Computed values

Compound; Space group; System; Theory; Result; experimental value
monoclinic K3BP2; No. 15; -; HSE06 hybrid DFT; "length of lattice vector a 9.401 Å; unit-cell parameter b 8.914 Å; unit-cell edge length c 8.967 Å"; a = 9.362, b = 8.894, c = 9.013 Å (on the paper's own axes)
tetragonal ZrNi2Si2; No. 139; -; DFT (PBEsol); "length of lattice vector a 3.730 Å; unit-cell edge length c 9.636 Å"; a = 3.75, c = 9.68 Å (diffraction)
SmTlS2; R-3m; -; DFT (PBEsol); "length of lattice vector a 4.084 Å; unit-cell edge length c 21.56 Å"; a = 4.13, c = 22.25 Å (alpha-NaFeO2 type)
hexagonal Zr5Ge4; No. 193; Hf_Zr center (7-fold site), on 1 of 20 sublattice sites; r2SCAN meta-GGA; "length of lattice vector a 8.323 Å; unit-cell edge length c 5.713 Å; average distance from the dopant site to its 7 nearest neighbors 2.844 Å; volume change per atom -0.204 %"; -